* Bi2TiCd (R-3m): PET-OMat-S (machine-learned potential) cell volume per atom 26.5 Å³/atom
* Al3PAs2 (P3m1): PET-OMAD-S (machine-learned potential) bulk elastic modulus 72 GPa
* Hf2AlCsS5O (Amm2): HSE06@PBE calculated energy gap 2.00 eV
* ordered Ba0.5Sr0.5ZrO3 (P4/mmm), biaxially strained by +1.2% in the (001) plane: BLYP calculated energy gap 3.26 eV
* LaAuTe2 (R-3m): SevenNet-0 (machine-learned potential) ΔEf -0.85 eV atom⁻¹
* PbHfSr2O6 (Fm-3m): HSE06@PBE calculated energy gap 4.36 eV
* Al4MoTi (P2/c): DFT (LDA) (remark: doubtful: it includes the strain energy of another functional's geometry) ΔEf -0.24 eV atom⁻¹
* Zn4MgCaAs4 (P2/m): PET-OMAD-S (machine-learned potential) cell volume per atom 19.6 Å³/atom
* Zr2HfSr3O9 (Cmmm): DFT-PBE cell volume per atom 14.5 Å³/atom
* ordered K0.5Na0.5TaO3 (P4/mmm), biaxially strained by -2.4% in the (110) plane: DFT-PBEsol calculated Eg^dir 2.335 eV
* Al3Ga3N5P (Cm): MACE-MPA-0 (machine-learned potential) cell volume per atom 12.7 Å³/atom
* orthorhombic Sb2Se3 (Pnma), -0.75% biaxial strain in the (100) plane: rev-vdW-DF2 cell volume per atom 27.2 Å³/atom; vs measured: unstrained Sb2Se3 (Pnma): volume 27.09 Å³/atom (diffraction)
* Nb7MoN8 (Pmmm): PET-OMAD-S (machine-learned potential) cell volume per atom 10.4 Å³/atom
* HfTa2Nb2Si5 (R3m): SevenNet-0 (machine-learned potential) (remark: doubtful: it relaxed to a cell whose proportions differ from the given one's by over 8%; without LO-TO splitting) highest Γ-point phonon frequency 385 cm^-1
* BaPbZr2O6 (Pm): DFT-PBE calculated energy gap 3.36 eV
* Pt3S2Se4 (C2/m): PET-MAD-S 1.6+D3(BJ) (machine-learned potential) (remark: doubtful: it relaxed to a cell whose proportions differ from the given one's by over 8%) lowest optical-branch frequency at the BZ center (negative for an imaginary mode) 89.97 cm^-1
* ordered In0.25Ga0.75Se0.5S0.5 (P3m1), under 3 GPa pressure: PBE+D3(BJ) relative volume change -7.164 %
* PbGaAu4 (R3), under 12 GPa pressure: rSCAN density of states N(E) averaged over approximately EF ± 0.2 eV 0.279 states/eV per atom
* L12 MgAg3: DFT-PBE (remark: doubtful) mean Fermi speed 12.02 10⁵ m/s
* ordered In0.5Ga0.5S0.25Se0.75 (P3m1), biaxially strained by +1% in the (0001) plane: MACE-MPA-0+D3(BJ) (machine-learned potential) elastic strain energy 1.687 meV/atom, average in-plane stress (tensile positive) 0.984 GPa
* ZnSiN2 (R3m): DFT (LDA) bulk elastic modulus 200 GPa
* SnAg2Li (Fm-3m), using the LiPd2Sn cell parameters: DFT-PBEsol density of states N(E) averaged over approximately EF ± 0.2 eV 0.202 states/eV per atom, mean Fermi speed 13.24 10⁵ m/s, ħω_p (directional average) 7.818 eV, directionally averaged resistivity–mean free path product 10.71 10⁻¹⁶ Ω m²
* LaLiCs2F6 (Fm-3m): DFT (LDA) ΔEf -3.49 eV atom⁻¹
* CrMo2VN4 (P-6m2), +1.8% shear deformation between [11-20] and [0001]: DFT-PBE density of states N(E) averaged over approximately EF ± 0.2 eV 0.467 states/eV per atom
* Ni3GeO5 (P4/nmm): DFT-r2SCAN magnetic moment 0.00 μB/atom
* CdTi2N2 (P4mm): PET-OMAD-S (machine-learned potential) cell volume per atom 15.8 Å³/atom
* rutile SnO2 (P42/mnm): DFT-PBEsol lowest optical-branch frequency at the BZ center (negative for an imaginary mode) 103.4 cm^-1
* Heusler InCo2Fe (Fm-3m): DFT-PBEsol magnetic moment 1.27 μB/atom
* PbCaTi2O6 (P4/mmm), on the lattice of PbCaZr2O6: DFT (LDA) calculated energy gap 1.57 eV
* HfIn2CdO6 (P-6m2): vdW-DF2 (remark: doubtful: it includes the strain energy of another functional's geometry) ΔEf -2.00 eV atom⁻¹
* In2GaAlO6 (P-6m2), +2% biaxial strain in the (0001) plane: DFT-PBE elastic strain energy 7.969 meV/atom, average in-plane stress (tensile positive) 5.266 GPa
* HfO2 (P42/nmc): DFT-PBEsol calculated energy gap 4.57 eV; vs measured: HfO2 (monoclinic, P21/c): band gap 5.8 eV